Simulation summary

When K4BeBi2 (space group R-3m) is calculated with DFT-PBEsol, the V/N is 41.3 A^3/atom. When RhZrLu2 (space group P4/mmm, #123) is calculated with DFT-PBEsol (remark: without LO-TO splitting), the highest Γ-point phonon frequency is 135 cm^-1. When Al4GeO8 (space group C2/m, #12) (+1% uniaxial strain along [100]) is calculated with DFT-PBEsol, the min. optical phonon freq. at Γ (imag. as negative) is 166.3 cm^-1, the relative permittivity ε_r (electronic contribution, averaged over directions) is 3.258 and the orientationally averaged refractive index in the long-wavelength limit is 1.805. When PtFe2Mn (space group R-3m, #166) is calculated with DFT-PBEsol (remark: not the ground state), the polycrystalline longitudinal sound velocity is 4.858 km/s, the speed of sound (shear waves, polycrystal) is 2.478 km/s and the Debye temperature Θ_D from the average sound velocity is 352.3 K. When InRh2Ba (space group R-3m, #166) is calculated with DFT-PBEsol, the DOS near E_F (about ±0.2 eV) is 0.738 states/eV per atom, the average v_F is 3.625 10⁵ m/s, the arithmetic mean of the Voigt and Reuss shear moduli is 27.67 GPa, the modulus of elasticity (Hill average) is 73.13 GPa, the elastic constant C11 is 175.0 GPa and the elastic constant C12 is 85.24 GPa. We ran DD-RSH-CAM+SOC on KAuBr2 (space group R-3m) and found that its theoretical band-gap energy is 6.58 eV. When AlIn2Sc2N5 (space group R-3m, #166) is calculated with revTPSS, the hole conductivity effective mass (directional harmonic mean) is 0.627 m₀. When Ca2Ag8ZnHg (space group P-6m2) is calculated with DFT-PBEsol, the E_f is -0.18 eV atom⁻¹. When stannous chloride (space group C2/m, #12) is calculated with DD-RSH-CAM, the theoretical band-gap energy is 3.33 eV. In the lab, SnCl2 (Pnma) shows a band gap of 3.9 eV. When PtSSe (space group R-3m) is calculated with TM, the theoretical minimum vertical band gap is 0.827 eV. We ran DFT-PBEsol on ordered VW0.5Mo0.5 (space group Fm-3m, #225) (at 1.5 GPa) (remark: without LO-TO splitting) and found that its highest Γ-point phonon frequency is 298 cm^-1. We ran DFT-PBEsol on Ag2InAu (space group P4/mmm, #123) and found that its bulk modulus B_0 is 103 GPa. We ran HSE06+D3 on HgO (space group P3221) and found that its V/N is 17.2 A^3/atom. In the lab, HgO (Imm2) shows a volume of 16.13 Å³/atom (diffraction). When ilmenite-type zinc metasilicate (-2.25% uniaxial strain along [1-100], other dimensions held) is calculated with DFT-r2SCAN, the ΔE vs. the undeformed cell is 6.719 meV per atom and the σ (uniaxial, tension positive) is -10.88 GPa. When La2SeO5 (space group Aem2, #39) (at 4 GPa) is calculated with PET-OMAD-S (machine-learned potential), the V/N is 15.8 A^3/atom. We ran EAM (force field) on AgNi4Zr (space group F-43m, #216) (+2.4% biaxial strain in the (001) plane, other dimensions held) and found that its ΔE vs. the undeformed cell is 15.26 meV per atom and its avg. in-plane stress (+ = tension) is 7.208 GPa.